Calculated properties

formula & symmetry & system & observed & functional & remark & result \\
\hline
LiCl & P63mc & - & LiCl (Fm-3m): volume 17.00 Å³/atom (diffraction) & r2SCAN & - & atomic volume 20.4 Å^3/atom \\
ZnGeN$_{2}$ & P$\bar{4}$m2 & - & ZnGeN2 (orthorhombic, Pna21): band gap 3.3 eV (direct) & HSEsol & - & theoretical band-gap energy 2.62 eV \\
NbZn$_{2}$Ga & Cmcm & - & - & r2SCAN & - & shear elastic modulus 68 GPa; modulus of elasticity in tension 173 GPa \\
Cs$_{3}$In$_{5}$Cl$_{12}$(411) surface & Im$\bar{3}$m & - & - & r²SCAN+rVV10 & perhaps lowered by a distortion & surface energy 0.12 J/m² \\
CuSbSe & Pnma & - & - & r²SCAN+rVV10 & - & shear elastic modulus 24 GPa; modulus of elasticity in tension 64 GPa \\
ZrSnO$_{4}$ & Cmmm & - & - & HSE06 & - & theoretical direct gap E$_{g}$^dir 3.90 eV; theoretical E$_{g}$ (with SOC) 3.90 eV \\
Bi$_{3}$Ti$_{3}$O$_{11}$ & Pn$\bar{3}$ & - & - & r2SCAN & - & formation energy from the elements -2.31 eV atom⁻¹ \\
InSnSbO$_{6}$ & P4$_{2}$nm & - & - & r2SCAN & - & formation energy from the elements -1.77 eV atom⁻¹ \\
W & Im-3m & - & volume 15.85 Å³/atom (diffraction) & r2SCAN & - & atomic volume 15.9 Å^3/atom \\
InAl$_{2}$Sb$_{3}$ & Imm2 & - & - & HSE06 & - & theoretical band-gap energy 1.58 eV \\
CaMgSn$_{2}$Te$_{4}$ & P4mm & - & - & r²SCAN+rVV10 & - & formation energy from the elements -0.83 eV atom⁻¹ \\
CaTiSiF$_{2}$ & P3m1 & - & - & r2SCAN & - & ε$_{s}$ 44.7 \\
Nb$_{3}$W$_{2}$S$_{10}$ & P$\bar{3}$m1 & - & - & r2SCAN & - & bulk modulus K 40 GPa \\
Na4Tl4Al6Si6O24BrF & P2 & - & - & Boltzmann equation in the hybrid HSE06 & - & off-diagonal share of the phonon thermal conductivity at 300 K calculated with HSE06 60 %; anisotropy factor κ$_{lat}$(max)/κ$_{lat}$(min) at T = 300 K from the BTE with the HSE06 hybrid functional 1.02; LTC in the most thermally resistive direction at 300 K from the phonon Boltzmann equation at the HSE06 level 1.00 W m⁻¹ K⁻¹; mean relative phonon linewidth at 300 K (HSE06) 5.7 %; average lattice thermal conductivity at 300 K from the Boltzmann transport equation (HSE06) 1.01 W m⁻¹ K⁻¹ \\
Cs$_{2}$HfMo$_{3}$O$_{12}$ & R32 & - & - & r²SCAN+U & - & formation energy from the elements -2.40 eV atom⁻¹ \\
Ba3Al6Si2O16 & C2 & temperature: 300 & - & Boltzmann equation in the hybrid HSE06 & - & HSE06 lattice thermal conductivity κ$_{lat}$ at 300 K, averaged over x, y and z 1.78 W m⁻¹ K⁻¹; LTC in the most thermally resistive direction at 300 K from the phonon Boltzmann equation at the HSE06 level 1.45 W m⁻¹ K⁻¹; anisotropy factor κ$_{lat}$(max)/κ$_{lat}$(min) at T = 300 K from the BTE with the HSE06 hybrid functional 1.65; average phonon linewidth-to-frequency ratio at 300 K from the Boltzmann transport equation with HSE06 3.62 %; relative coherence contribution to the lattice thermal conductivity at 300 K (BTE, HSE06) 40.47 % \\
(PH$_{2}$F$_{2}$)(BF$_{4}$) & P1 & - & - & HSE06 & - & theoretical band-gap energy 8.68 eV \\
Hg$_{2}$GeTe$_{4}$ & Pc & start: r²SCAN, carriers: electrons & - & G₀W₀@r²SCAN, with spin-orbit coupling where it matters, averaged at 300 K, over all directions & - & average electron effective mass (G0W0) 0.09 m_e \\
ordered Hf$_{0.5}$Zr$_{0.5}$Al$_{3}$ & P4/mmm & - & - & PBEsol & - & net magnetization 0.00 μB/atom \\
InS & Pnnm & temperature: 300 & - & r2SCAN & - & max. principal κ$_{L}$ (300 K, BTE, r2SCAN) 8.74 W m⁻¹ K⁻¹; average lattice thermal conductivity κ$_{L}$ at 300 K without isotope scattering (Boltzmann transport equation, r2SCAN) 6.09 W m⁻¹ K⁻¹; four-phonon scattering fraction for heat-carrying modes at 300 K from the Boltzmann transport equation with r2SCAN 6.9 %; Λ$_{50}$ at 300 K (phonon BTE, r2SCAN) 90.6 nm; r2SCAN phonon thermal conductivity in the a direction at 300 K from Boltzmann transport theory 3.11 W m⁻¹ K⁻¹; lattice thermal cond. κ$_{latt}$ ∥ b (T = 300 K, r2SCAN, Boltzmann eq.) 6.39 W m⁻¹ K⁻¹ \\
ordered MgSe$_{0.2}$S$_{0.8}$ & I4/mmm & - & - & r2SCAN & - & net magnetization 0.00 μB/atom \\
Mn$_{3}$Ni$_{2}$Zn(10$\bar{1}$2) surface & P$\bar{3}$m1 & - & - & r2SCAN & - & surface energy 1.78 J/m² \\
Sc$_{3}$Zr$_{3}$TaN$_{8}$ & R$\bar{3}$m & - & - & r²SCAN, from the optical spectrum & - & free-carrier plasma energy 4.58 eV \\
ordered Cd$_{0.8}$Zn$_{0.2}$Te & R3m & - & - & r²SCAN+rVV10 & - & atomic volume 33.3 Å^3/atom \\